{"compound": "CaZn(SO4)2", "space_group": "C2/m", "method": "an estimate of Ce³⁺'s light (r²SCAN+U ΔSCF and a learned potential's force constants, scaled to measurement)", "estimated Ce³⁺ 5d–4f photoluminescence (PL) energy [eV]": 3.90}
{"compound": "Cs2Ba2Te3", "space_group": "R-3m", "method": "r²SCAN+rVV10", "D_calc [g/cm³]": 4.65, "ΔE vs. competing phases [meV atom⁻¹]": 99, "cohesive energy per atom [eV/atom]": 3.58}